Q: What does PBEsol give for La2Ni4ZnGe3 [P-4m2, no. 115]?
A: The density of states within about 0.2 eV of the Fermi energy is 0.655 states/eV per atom.

Q: What does PET-OMAD-S (machine-learned potential) give for L12 TiAl3?
A: The G_VRH is 58.82 GPa, the aggregate Young's modulus Y (VRH) is 147.0 GPa, the C11 is 163.2 GPa, the C12 is 65.02 GPa, the C44 is 66.39 GPa and the isotropic Poisson ratio (VRH) is 0.249.
As measured, TiAl3 (tI8, I4/mmm) has a shear modulus of 93 GPa (polycrystal, average of single-crystal constants). As measured, TiAl3 (I4/mmm) has a Young's modulus of 220 GPa (nanoindentation) and a Poisson's ratio of 0.196 (ultrasonic pulse echo).

Task: estimate the PET-MAD-S 1.6 (machine-learned potential) result for YZrAs2 [C2/m, no. 12].
Answer: highest zone-center phonon frequency of the computed cell 223.7 1/cm

Q: What does BLYP give for MgHg2S3 [Cmc2_1, no. 36]?
A: The hole conductivity effective mass (directional harmonic mean) is 0.283 m0.

Q: What does PBEsol give for Co2PtNiSi2 [P-4m2, no. 115]?
A: The theoretical band gap Eg is 0.00 eV.

Task: estimate the r²SCAN result for ScRh2Ni [P4/mmm, no. 123].
Answer: cell volume per atom 14.0 Å³/atom

Task: estimate the HISS+SOC result for CsLi3Cl4 [Cmmm, no. 65].
Answer: cell volume per atom 23.4 Å³/atom

Q: What does r²SCAN give for CsSbBr6 [R-3]?
A: The cell volume per atom is 36.1 Å³/atom.

Task: estimate the r²SCAN result for ScNi4Ga [Cmmm, no. 65].
Answer: enthalpy of formation -0.44 eV/atom

Q: What does PET-OMat-S (machine-learned potential) give for Mo3Al2Cu3 [P-4m2]?
A: The cell volume per atom is 14.1 Å³/atom.

Q: What does HSE06 give for In4NP2Sb [P3m1, no. 156]?
A: The softest optical mode frequency at q = 0 (negative if unstable) is 32.48 1/cm.

Task: estimate the r2SCAN+SOC result for BaMgS2 [Pmmn, no. 59].
Answer: electron effective mass 0.49 m0